At the r2SCAN meta-GGA level, GdNiGe (Pnma) shows a largest atomic magnetic moment of 7.07 μB, a saturation magnetic polarisation Js of 0.00 T, a modulus of the electron spin polarization P(EF) of 0.0 % and an E(lowest non-FM order) − E(FM) of -6 meV per magnetic atom. At the r2SCAN+U level, BaNi₂V₂O₈ (R3̄) shows a largest atomic magnetic moment of 1.68 μB, a saturation magnetic polarisation Js of 0.00 T and an E(lowest non-FM order) − E(FM) of -24 meV per magnetic atom. Measurements on it find an ordered moment of 1.55 μB (for Ni, at 8 K, by neutron diffraction, on a powder).